Calculated properties

DFT-LDA gives CaSn2Te3 (P-3m1) a calculated Eg^dir of 0.619 eV. HSE06 hybrid DFT gives α-GaF3(10-10) (5.8 Å thick film) a calculated Eg^dir of 6.612 eV. In experiments on bulk GaF3 (R-3c), the band gap is 9.8 eV. HSE06 hybrid DFT predicts that a sheet of GeTe (P212121) (2 layers) has a calculated Eg^dir of 1.483 eV. HSE06 hybrid DFT predicts that Hg4CdS2Se3 (No. 44) has a calculated Eg^dir of 0.308 eV and a reciprocal of the direction-averaged inverse hole effective mass of 0.087 m₀. mTASK gives BaSe2S(100) (No. 113) (10.6 Å thick film) a calculated Eg^dir of 2.039 eV. HSE06 hybrid DFT gives Ga3Al2P4Sb (Imm2) a calculated Eg^dir of 1.522 eV. DFT-LDA gives SnNaBr3 (No. 36) a calculated Eg^dir of 2.346 eV. GGA-PBEsol predicts that HgCd2S3(11-20) (No. 156) (8.3 Å thick film) has a calculated Eg^dir of 1.285 eV. HSE12s predicts that a film with its surfaces parallel to the (001) planes of HfCdF6 (~8 Å thick, outermost F replaced by Br) has a calculated Eg^dir of 4.708 eV. HSE06 hybrid DFT gives InCsBr3(110) (No. 225) (8.0 Å thick film) a calculated Eg^dir of 2.954 eV. HSE06+D3 predicts that a sheet of ZrSnS2Se2 (C2/m) (1 layer) has a calculated Eg^dir of 1.683 eV. HISS+SOC predicts that Bi2HgCaBa(110) (No. 36) (9.4 Å thick film) has a calculated Eg^dir of 0.788 eV. HSE06 hybrid DFT gives an isolated sheet of SrGe2As2 (No. 166) (layer count 1) a calculated Eg^dir of 1.252 eV. HSE06 hybrid DFT predicts that Si2CGe(100) (No. 42) (7.0 Å thick film) has a calculated Eg^dir of 1.316 eV. HSE06 hybrid DFT predicts that Cd3S2Te(010) (No. 43) (19.2 Å thick film) has a calculated Eg^dir of 1.965 eV. HSE06 hybrid DFT predicts that HgCd2S2Te(100) (No. 119) (6.5 Å thick film) has a calculated Eg^dir of 1.619 eV. HSE06 hybrid DFT gives VLuO4(001) (No. 13) (7.6 Å thick film) a calculated Eg^dir of 3.998 eV. In the lab, bulk VLuO4 (I41/amd) shows a band gap of 3.76 eV (optical absorption). HSEsol predicts that Pd3Tl2Se4 (No. 69) has a calculated Eg^dir of 0.938 eV. GGA-PBEsol gives Mg2NF (I41/amd) a calculated Eg^dir of 2.266 eV. r2SCAN meta-GGA predicts that TlK2Br3(010) (No. 71) (9.8 Å thick film) has a calculated Eg^dir of 4.208 eV. HSE06 hybrid DFT predicts that Zn2Hg2CdTe5(100) (No. 5) (20.0 Å thick film) has a calculated Eg^dir of 1.548 eV. HISS+SOC gives Ba4P2O (Cmce) a calculated Eg^dir of 1.833 eV. HSE06 hybrid DFT predicts that LiSO3F (No. 12) has a calculated Eg^dir of 8.155 eV. HSE12 predicts that monoclinic HfO2(110) (No. 14) (10.8 Å thick film) has a calculated Eg^dir of 5.704 eV. In experiments on bulk HfO2 (monoclinic, P21/c), the smallest direct gap is 5.61 eV (powder, 300 K, diffuse reflectance).